Computed values

## CoAl₃ (space group P6₃/mmc, #194), neutral aluminum antisite on the cobalt site, periodic cell with 32 atoms
DFT (PBEsol) results
D(E) averaged from about 0.4 eV below to about 0.4 eV above E_F: 0.342 states/eV per atom

## PtCu₂Al(010) surface (space group C2/m, #12), 4.2 Å slab
DFT (PBEsol) results
D(E) averaged from about 0.2 eV below to about 0.2 eV above E_F: 0.668 states/eV per atom

## Be3ZnTe4 (space group P-43m)
r²SCAN0 results
computed max. energy gap near E_F: 3.566 eV
computed E_gap (HOMO-LUMO): 3.566 eV

## PdSnS(001) surface (space group P2₁3, #198), 9.2 Å slab
PET-OMAD-S (machine-learned potential) results
γ_surf: 0.8 J/m^2

## Ga₂Al₂NP₃ (space group P1, #1), neutral vacant gallium site (next to 4 P), 32-atom simulation cell, with respect to the elemental phases
DFT-LDA results
remark: doubtful: it includes the strain energy of another functional's geometry
ΔE_f: 3.9 eV

## VWPt₆ (space group P-6m2, #187), neutral hydrogen interstitial defect, periodic cell with 24 atoms
DFT (PBEsol) results
D(E) averaged from about 0.4 eV below to about 0.4 eV above E_F: 0.792 states/eV per atom

## NaPb₄B₃N₆ (space group Im-3m, #229)
HISS results
v_L (polycrystal): 4.361 km s⁻¹
transverse sound velocity v_t of the polycrystalline aggregate: 2.368 km s⁻¹
Θ_D (elastic): 316.8 K

## STO (space group Imma, #74), tantalum incorporated on the titanium sublattice, sublattice concentration 1/6
HSE06 hybrid DFT results
computed max. energy gap near E_F: 3.540 eV
computed E_gap (HOMO-LUMO): 0.000 eV
experiment: undoped SrTiO3 (Pm-3m): band gap = 3.2 eV (powder, photoelectrochemical photocurrent spectrum)